DFT results

At the PBE0-D3(BJ)//ωB97X-D3(BJ) level, the gas-phase dissociative ionization e⁻ + GeCpMe3 → GeMe3⁺ + Cp + 2 e⁻ (remark: not checked against measurements) shows a thermochemical threshold energy at 0 K of 8.97 eV. According to harmonic transition-state theory on r²SCAN+rVV10//rev-vdW-DF2, the reaction Rh(PF3)2* → Rh(PF3)* + PF3* on Rh(111) (remark: the same calculation in rev-vdW-DF2 missed its lab check on barriers; an earlier saddle may be higher; the slab's lower magnetic state isn't used) has a log10 of the forward rate constant in s⁻¹ (200 °C) of 12.6, a log10 of the forward rate constant in s⁻¹ (300 °C) of 12.6, a log10 of the forward rate constant in s⁻¹ (400 °C) of 12.6 and a log10 of the backward rate constant in s⁻¹ (300 °C, per site at unit coverages) of 11.4. According to r²SCAN-D4/SMD//B3LYP-D4 with no outer waters, the aqueous conversion of [Fe(C2H2N3)(H2O)5]⁺ (octahedral, quintet, ligand bound by 1 ring N) to [Fe(C2H3N3)(OH)(H2O)3]⁺ (trigonal bipyramidal, quintet, ligand bound by 1 ring N, protonated at ring N) (balanced by liquid water; ligand, in any protonation state: 1,2,4-triazole) (remark: not checked against measurements) has a standard Gibbs energy change at 25 °C of 9.6 kJ/mol. According to LAK on r²SCAN geometries, the O atom (of those within 4 Å) whose 1s level changes most at an O vacancy holding one H (charge +1) in glassy Ga2O3 (remark: such values missed their lab check; a learned potential made the glass; some sites include a lasting rearrangement of the glass) has a size of the quadrupole coupling C_Q of ¹⁷O (mean over 12 sites) of 5.49 MHz, a size of the quadrupole coupling C_Q of ¹⁷O (lowest of 12 sites) of 4.08 MHz, a size of the quadrupole coupling C_Q of ¹⁷O (highest of 12 sites) of 7.01 MHz and a scatter (1σ) of the size of the quadrupole coupling C_Q of ¹⁷O (over 12 sites) of 0.93 MHz. According to PBEsol on HSE06 geometries, a defect pair of carbon at the silicon position and an interstitial copper atom in alpha-quartz SiO2 (P3221) (charge +2, spin 1/2, about C1 symmetry, nucleus: O with 2 Si at 1.67 to 1.68 Å and 1 Cu at 1.94 Å, 1.94 Å from the atom with the most spin) has an isotropic ¹⁷O hyperfine coupling a of -13.2 MHz, an axial ¹⁷O hyperfine coupling b (A∥ = a + 2b) of -5.52 MHz, a quadrupole coupling eQVzz/h of ¹⁷O of 5.07 MHz and a net spin on the atom (in its Voronoi cell) of 0.029 electrons. At the optB88-vdW//r²SCAN+rVV10 level, (cyclopentadienyl)trimethoxohafnium adsorbed on a full inhibitor layer of aniline (bound by aniline → C6H6N* + ½ H2; 2.0 per nm²) on W (110), bare (1.48 nm² of surface per supercell) (remark: not checked against measurements) shows a molecular adsorption energy (negative if bound) of -1.18 eV. At the r²SCAN+rVV10 level, reconstructed hydroxylated hexagonal La2O3(0001) (OH-terminated) with 0.8 OH/nm² replaced by F (periodic surface cell, 1.20 nm² in area) shows a mean Bader charge before the modification (surface La bonded to 1 F of the added atoms) of 2.15 e, a mean Bader charge after the modification (surface La bonded to 1 F of the added atoms) of 2.16 e, a mean length of the intact back bonds to O before the modification (surface La bonded to 1 F of the added atoms) of 2.533 Å and a mean length of the intact back bonds to O after the modification (surface La bonded to 1 F of the added atoms) of 2.528 Å. According to DFT-r2SCAN, carbon at the phosphorus position in zinc blende InP (F-43m) (lowest-energy structure taken separately for each charge) has a relaxation volume (charge -1, Fermi level at the valence band top) of -22.3 Å³, a relaxation volume (charge -1, Fermi level at the conduction band bottom) of -36.0 Å³, a slope of the formation energy with tensile biaxial strain in the (001) plane (charge -1, Fermi level at the valence band top) of 86 meV/% and a slope of the formation energy with tensile strain under uniaxial stress along [110] (charge -1, Fermi level at the valence band top) of 43 meV/%. According to r²SCAN on r²SCAN+rVV10 geometries, a surface Cu atom (bonded to 9 Cu, and to O of the adsorbate; 0.1 Å above the adsorbate-free surface's top heavy atom) beside intact adsorbed BuOH on bare Cu(111) (coverage 1.14 per nm²) has a Bader charge of Cu (ground state) of 0.15 e and a Bader charge of Cu (with the core hole, counting its charge) of 0.65 e. According to PBEsol (partly with r²SCAN force constants) + T-matrix and Boltzmann transport, B on Mg's site in MgO (Fm-3m) (neutral, 1 unpaired electron, B relaxed off the site, 1e20 defects/cm³) (remark: the same calculation in r2SCAN missed its lab check; leaves out scattering by the defect's spin or reorientation) has a lattice thermal conductivity at 300 K (free paths limited by boundaries to 20 nm) of 15.7 W/(m K), a lattice thermal conductivity at 300 K (free paths limited by boundaries to 100 nm) of 23.8 W/(m K) and a lattice thermal conductivity at 300 K (free paths limited by boundaries to 1000 nm) of 31.8 W/(m K). According to RPBE//rev-vdW-DF2, cyclo[CH2CH2CH2CHCH2CH2CHCH] on Si-terminated PtSi(011) (axes b < a < c) (remark: the same calculation in rev-vdW-DF2 missed its lab check) has a formation energy (against CH4(g) and H2(g)) of 8.10 eV. At the PBEsol ΔSCF on r²SCAN geometries level, Au on Zn's site in wurtzite ZnO (P63mc) (charge -1, atom: O with 3 Zn at 1.92 to 2.00 Å and 1 Au at 2.06 Å, 2.1 Å from the defect) (remark: such values missed their lab check) shows a core-level O 1s binding-energy shift (relative to the perfect crystal) of -0.41 eV. At the DFT-r2SCAN level, Al2Zn2Ca (I4/mmm) shows a lattice constant a of 4.104 Å and a lattice constant c of 11.272 Å. When it is measured, a = 4.127, c = 11.671 Å. According to ωB97M-V/C-PCM//B3LYP-D4, the Si–Si bond-breaking reaction between HF2⁻ and SiH2(OH)-Si(SiH3)2GeH3, a cluster model for SiGe, in water (1 M etchant, 3 more waters treated explicitly, associative channel) (remark: this method missed its lab check; no saddle was found, so a constrained structure stands in for it) has a Gibbs energy of the first transition state relative to the separated reactants (Si-O forms and 2 H transfers, 25 °C) of 83.6 kJ/mol. According to HSE06 on r²SCAN geometries, an In atom (bonded to 6 O at 2.05 to 2.30 Å) in amorphous indium zinc oxide with an atomic In:Zn ratio of 2:1 (quenched, defect-free, sample ID 2) (remark: such values missed their lab check, which had only other elements; a learned potential made the glass) has a quadrupole coupling C_Q of ¹¹⁵In of -180 MHz. According to PBEsol on r²SCAN+rVV10 geometries, a vacuum-separated ZrO2 (100) slab containing 6 cation planes and constructed from the non-centrosymmetric orthorhombic structure (space group Pca2_1) (clean 1×2 slab, polar direction c, 1 V_O and 1 substitutional Sr on Zr sites per 51 Å² cell, dopants in cation layer 2 (surface = 1)) (remark: not checked against measurements; includes a move of the O vacancy to the surface) has a solution energy (taking up rock-salt SrO and giving off monoclinic ZrO2) of 0.348 eV per Sr and a change on doping in the vacuum-level step (face near the dopants minus far face) of -0.21 eV. At the r²SCAN+rVV10 level, the (111) surface of CaF2 (periodic surface cell, 1.52 nm² in area) shows a highest occupied level of the slab (relative to vacuum) of -8.50 eV and a lowest unoccupied level of the slab (relative to vacuum) of -0.96 eV. According to PBE0-D3(BJ)//ωB97X-D3(BJ), the addition MoO2Cl2(g) + NH3(g) → MoO(NH2)(OH)Cl2(g) (remark: not checked against measurements) has a reaction enthalpy at 298 K of 21.1 kJ/mol. At the HISS level, oxygen vacancy near the a-Al2O3/a-InGaZnO4 interface (at a depth of 1.6 Å in amorphous InGaZnO4 from interface 2) (remark: one site in one model; a metastable level in HSE06; the glass itself may hold the carrier; includes a wider rearrangement of the stack; the same calculation in HSE06 missed its lab check) shows a transition level above valence band of amorphous InGaZnO4 (+1/0) of 2.81 eV. At the ωB97M-V//r²SCAN+rVV10 level, GeCl4 adsorbed on Si(100)-(2×1), with one Cl on each dimer atom (1.18 nm² cell) (remark: not checked against measurements) shows a molecular adsorption energy (negative if bound) of -0.34 eV. At the ωB97X-D3(BJ) level, gaseous SbF2Cl⁻ (doublet, anion of: chlorodifluoroantimony) shows a zero-point energy of 0.102 eV. At the r²SCAN + Boltzmann transport level, CrB-type AlZr (remark: this method missed its lab check) shows a phonon-limited resistivity at 673 K (along a) of 40.9 μΩ cm, a phonon-limited resistivity at 673 K (along b) of 109 μΩ cm, a phonon-limited resistivity at 673 K (along c) of 94.8 μΩ cm and a phonon-limited resistivity at 673 K (averaged over directions) of 67.9 μΩ cm. At the DD-RSH-CAM level, rhodium at the tantalum position in B-Ta2O5 (remark: less sure for a partly filled d or f shell; a charge may not be stable; the carriers may be the host's own) shows a transition level above valence band (+3/+2) of 1.32 eV and a transition level below conduction band (+3/+2) of 4.34 eV. According to r²SCAN+rVV10 with HSE06 band edges, an interstitial iron atom in 2H-MoS2 (P63/mmc) (under the most favourable growth conditions for the dopant, Δμ_Fe = 0 eV relative to the elemental phase) (remark: a lower state may be missing; not checked against measurements) has a formation energy with Fermi level at valence band top (charge +2) of 0.76 eV, a formation energy with Fermi level at valence band top (charge +1) of 0.87 eV, a formation energy with Fermi level at valence band top (charge 0) of 1.72 eV, a formation energy with Fermi level at valence band top (charge -1) of 3.01 eV, a formation energy with Fermi level at valence band top (charge -2) of 4.39 eV and a formation energy with Fermi level in mid gap of 1.61 eV. At the DFT-r2SCAN level, Mg/Ti co-doped zinc-blende GaN (16.7% Mg and 16.7% Ti, as fractions of cation sites) (zero external stress, random alloy modelled by one Ga32Mg8Ti8N48 SQS) (remark: not checked against measurements) shows an energy relative to the wurtzite phase of 16.3 meV per formula unit. According to harmonic transition-state theory on RPBE//rev-vdW-DF2, MoO2–acac bond cleavage in MoO2(acac)*, leaving MoO2* and acac*, on Mo(321) (acac: acetylacetonate) (remark: a lower path, on which other bonds change too, may exist; a much lower path may exist) has a log10 of the forward rate constant in s⁻¹ (200 °C) of 1.7, a log10 of the forward rate constant in s⁻¹ (300 °C) of 4.0, a log10 of the forward rate constant in s⁻¹ (400 °C) of 5.6 and a log10 of the backward rate constant in s⁻¹ (300 °C, per site at unit coverages) of -5.1. At the DFT-HSE06 level, B on Si's site next to B on Si's site in beta-Si3N4 (P63/m) (charge -1, spin 1/2, about Cs symmetry, nucleus: Si with 4 N at 1.73 to 1.76 Å, 3.28 Å from the atom with the most spin, mean of 4 alike) (remark: the isotropic part lacks core polarization) shows an isotropic ²⁹Si hyperfine coupling a of 2.73 MHz and an axial ²⁹Si hyperfine coupling b (A∥ = a + 2b) of -0.55 MHz. According to DFT-HSE06, interstitial Ta in rutile GeO2 (P42/mnm) (remark: this charge state isn't settled) has a distance from the Ta atom to its nearest neighbour, O (charge +5) of 1.83 Å, a distance from the Ta atom to its nearest neighbour, O (charge +3) of 1.87 Å and a distance from the Ta atom to its nearest neighbour, O (charge +1) of 1.88 Å. According to PBE0-D3(BJ)//ωB97X-D3(BJ), the gas-phase dissociative ionization e⁻ + AsHMe2 → AsHMe⁺ + CH3 + 2 e⁻ (remark: not checked against measurements) has a thermochemical threshold energy at 0 K of 11.21 eV. According to r²SCAN-D4//ωB97X-D3(BJ), electron ionization of gaseous W(C2H4)(CO)4 with neutral loss of W(C2H4)(CO)3 to leave CO⁺ and 2 free electrons (remark: not checked against measurements) has a thermochemical threshold energy at 0 K of 15.92 eV. According to DFT-r2SCAN, an In atom (bonded to 5 O; 4.00 Å from the defect) at an O vacancy (charge 0; the missing O was bonded to 3 Ga; nearest metals Ga at 1.4 Å, Ga at 1.6 Å, Ga at 2.1 Å, Ga at 2.8 Å and Ga at 3.4 Å) in amorphous In-Ga-Zn oxide (In:Ga:Zn = 1:4:1) (remark: not checked against measurements; a learned potential made the glass; with the core hole its sign may differ) has an initial-state In 1s binding-energy shift (relative to its element's mean in the defect-free film) of 0.36 eV and an initial-state In 1s binding-energy shift (relative to the same atom without the defect) of 0.08 eV. At the DFT-PBEsol level, Si at the [1-210](10-11) STGB in hcp Ru (tilt axis [1-210], boundary plane (10-11)) (one solute per 0.66 nm² of boundary area) (remark: the same calculation in r2SCAN missed its lab check) shows a segregation energy from a substitutional site in bulk Ru (negative if bound) (most stable site) of -0.84 eV.